First-principles data

## tetragonal Y4SnBi2 (#122)
DFT-r2SCAN results
unit cell dimension a: 9.324 Å
cell parameter along the c axis: 9.406 Å

## Ga6PAs2Sb3 (P1)
DFT-r2SCAN results
unit cell dimension a: 4.146 Å
unit-cell edge length b: 7.208 Å
cell parameter along the c axis: 10.97 Å

## cubic Cs2SeCl6 (#225)
DFT-HSE06 results
unit cell dimension a: 10.56 Å
density: 3.141 g cm⁻³
mean distance to the closest neighbouring atom: 2.702 Å
shortest interatomic distance d_min: 2.405 Å
measured: a = 10.26 Å (cubic)

## hexagonal CePdCd (#189)
DFT-PBEsol results
unit cell dimension a: 7.532 Å
cell parameter along the c axis: 3.983 Å
density: 9.138 g cm⁻³
mean distance to the closest neighbouring atom: 2.867 Å
shortest interatomic distance d_min: 2.746 Å
measured: a = 7.677 Å

## rhombohedral InGa3N2As2 (#160)
DFT-r2SCAN results
unit cell dimension a: 3.643 Å
cell parameter along the c axis: 37.27 Å

## tetragonal TiTaC2 (#99), Pb_Ta (site 1 of 3), site fraction 1/12
DFT-r2SCAN results
unit cell dimension a: 3.135 Å
cell parameter along the c axis: 13.25 Å
mean dopant-site bond length (CN = 6): 2.310 Å
lattice volume change on a per-atom basis: 1.771 %

## monoclinic Pt2Se3Te (#10), Bi_Te, site fraction 1/4
r2SCAN+rVV10 results
unit cell dimension a: 6.623 Å
unit-cell edge length b: 3.822 Å
cell parameter along the c axis: 10.41 Å
mean dopant-site bond length (CN = 3): 2.737 Å
lattice volume change on a per-atom basis: -0.252 %

## Ag5Cu, (010) thin film, film thickness ca. 8 Å, Miller–Bravais indices {11-20} in the underlying hexagonal lattice
DFT-PBEsol results
unit cell dimension a: 6.641 Å
unit-cell edge length b: 10.44 Å
mean distance to the closest neighbouring atom: 2.659 Å
thickness d from the bottommost to the topmost atom: 7.100 Å